Crystal; Space group; System; experiment; Functional; Remark; Result
Ga3AsSb2; I-4m2; (1 0 0) slab, 8.5 Å film; -; SCAN; -; EA 4.2 eV
SnCuO2; P4mm; sheet, 3 layers; -; DFT (LDA); doubtful; work function 5.5 eV
ordered In0.5Ga0.5S0.5Se0.5; P3m1; neutral Vac_In center (next to 1 Ga and 3 S), 32-atom cell, from the pure elements; -; r²SCAN+D3(BJ)-ATM; doubtful; E_f 3.8 eV
HfTi2C3; P-3m1; -; -; DFT (PBE); -; "a-axis length 3.153 angstrom; c 7.687 angstrom; crystal density 7.783 g cm⁻³; mean NN distance 2.213 angstrom; minimum distance between any two atoms 2.199 angstrom"
Au2AgSn; P-6m2; (11-20) slab, 6.2 Å film; -; MACE-MPA-0 (machine-learned potential); -; E_surf 0.5 J m-2
RuCoAl2; P4/mmm; -; -; RPBE; doubtful: it includes the strain energy of another functional's geometry; heat of formation -0.6 eV/atom
AlTaO4; C2/m; (1 1 0) slab, 7.2 Å film; -; DFT (PBE); -; EA 3.2 eV
GeC3Si12; R3; -; -; DFT (PBE); -; heat of formation 0.3 eV/atom
ScTe2Sb3Se; R3m; (11-20) surface, 8.3 Å film; -; r²SCAN+D3(BJ)-ATM; doubtful: the gap is so narrow that the bands may be crossed or inverted; computed band gap Eg 0.1 eV
MgCdCaO3; C2/m; -; -; SevenNet-0 (machine-learned potential); -; "shear modulus (VRH average) 34.05 GPa; aggregate Young's modulus Y (VRH) 91.62 GPa; frequency of the highest optical mode at Γ in the computed cell 499.2 cm-1; Poisson's ratio νH in the Hill approximation 0.345; longitudinal sound velocity vl (polycrystalline) 5.836 km s⁻¹; S-wave velocity of the polycrystalline material 2.837 km s⁻¹"
pyrite-type ZnSe2; Pa-3; (1 1 0) slab, 6.7 Å film; -; HSE06@PBE; -; ionisation energy 5.6 eV
BeZnO2; P3m1; (11-20) slab, 4.5 Å film; -; DFT (LDA); -; EA 4.0 eV
ZrTi2Si3O12; P1; -; -; SCAN; doubtful: it includes the strain energy of another functional's geometry; heat of formation -3.2 eV/atom
HgMg4ZnS4Se2; Cm; -; -; DFT (r2SCAN); -; heat of formation -1.2 eV/atom
ZnSnSb2; I-42d; (110) surface, 4.4 Å film; bulk ZnSnSb2 (I-42d): band gap 0.4 eV; SCAN; -; computed smallest direct gap 0.892 eV
bcc Fe; -; (0 0 1) slab, 18.4 Å film; work function 4.4 eV ((001) face, approximate value); DFT (LDA); -; work function 3.8 eV
TaSiC2; P63mc; -; -; DFT (PBEsol); -; heat of formation 0.1 eV/atom
rhombohedral Bi; -; (10-11) slab, 11.3 Å film; Bi (phase not stated): mean surface energy 0.5 J/m² (513 K); DFT (PBE); -; E_surf 0.3 J m-2
InAlO3; R3m; (11-20) surface, 9.7 Å film; -; DFT (r2SCAN); -; EA 4.0 eV
In5GaSe6; Cm; sheet, 1 layer; -; HSE06@PBE; -; computed smallest direct gap 2.426 eV
MnFe2; P-3m1; -; -; MEAM (force field); without LO-TO splitting; ω_max(Γ) 265 cm-1
RuAl; P4/mmm; Ga_Al center, under +3% of biaxial strain in the (001) plane, 25% Ga; -; DFT (LDA); -; DOS near EF (about ±0.4 eV) 0.763 states/eV per atom
TaAsCl; P-6m2; Te_Cl center, 1 in 8; -; DFT (LDA); doubtful: it includes the strain energy of another functional's geometry; substitution energy 1.1 eV
Sc2InAl2N5; R-3m; -; -; MACE-MPA-0+D3(BJ) (machine-learned potential); -; "elastic stiffness constant C44 114.0 GPa; Poisson's ratio νH in the Hill approximation 0.271"
Si2CGe; P63mc; P_C center, 1 in 8; -; revTPSS; doubtful: it includes the strain energy of another functional's geometry; substitution energy -0.4 eV
Al2AsSb; R3m; Sn substituting for Al (next to 3 As and 1 Sb), 1 in 14; -; DFT (PBE); -; "a-axis length 4.277 angstrom; c 20.78 angstrom; average bond length at the dopant site (4 nearest neighbors) 2.821 angstrom; atomic volume change ΔΩ/Ω0 2.288 %"
ordered SnS0.5Se0.5Te; P3m1; neutral Vac_Te center (site 2 of 2), 24-atom cell; -; DFT (LDA); -; DOS near EF (about ±0.4 eV) 0.354 states/eV per atom
SnGe2SiO8; Pm; -; -; hybrid DFT (HSE06); -; computed band gap Eg 3.6 eV
Pb3CdTe4; R-3m; (11-20) slab, 4.5 Å film; -; DFT (PBE); doubtful: it includes the strain energy of another functional's geometry; E_surf 0.1 J m-2
Cu3Si; -; (100) film, about 7 Å thick, with Zn for the outermost Cu; -; DFT (PBEsol); -; DOS near EF (about ±0.2 eV) 0.256 states/eV per atom
ordered LiGa0.5Al0.5O2; C2/m; -; -; DFT (PBE); doubtful: it includes the strain energy of another functional's geometry; heat of formation -2.3 eV/atom
zinc-blende SnC; F-43m; (1 1 0) slab, 3.6 Å film, hydrogen-capped; -; DFT (LDA); -; computed band gap Eg 3.1 eV